Computed values

tetragonal In₂S₂Te (No. 109); HSE06; theoretical band gap: 2.48 eV
trigonal In₂AlN₃ (No. 164), (0001)-plane biaxial strain: +2.4%; HSE06; theoretical band gap: 1.84 eV
hexagonal Ba₄Nb₂O₉ (No. 176); PBEsol; theoretical band gap: 3.71 eV
monoclinic ordered Hf₀.₅Zr₀.₅S₁.₅Se₀.₅ (No. 6), under uniaxial strain of -1% in the [001] direction; DSH; theoretical band gap: 1.70 eV
orthorhombic SrTlAlTeSe₃ (No. 39); HISS; theoretical band gap: 1.17 eV
Sb2ZrO5 (Cmc21); LC-ωPBE; theoretical band gap: 8.74 eV
tetragonal SrPd₂SiP (No. 107), in the unit cell of SrPd₂GeP; HSE06; theoretical band gap: 0.00 eV
orthorhombic In₃BP₄ (No. 25); r2SCAN; theoretical band gap: 0.65 eV
tetragonal Mn₃PtC (No. 115), in the unit cell of Mn₃PtN; MS-B86bl; theoretical band gap: 0.00 eV
hexagonal ordered ScTe₀.₅Se₀.₅ (No. 187), uniaxially strained by +4.5% along [0001], zero transverse strain; SG4; theoretical band gap: 0.00 eV
orthorhombic Sc₂HfN (No. 71); r2SCAN+D3(BJ); theoretical band gap: 0.00 eV
monoclinic Pd₃Ag (No. 12); HSE06; theoretical band gap: 0.00 eV
CrW3Cu4Al4 (I4mm); HSE06; theoretical band gap: 0.00 eV
tetragonal ordered Ba₀.₂₅Sr₀.₇₅Te (No. 123); PBE0+SOC; theoretical band gap: 2.73 eV
orthorhombic MoIr₅ (No. 65), pressurized to 8 GPa; PBEsol+DMFT; theoretical band gap: 0.00 eV
ZnGa2GeN4 (Pmm2), on the lattice of ZnGa2SnN4; LDA; theoretical band gap: 0.16 eV [expt.: unstrained ZnGa2GeN4 (alloy, P63mc): band gap 3.02 eV]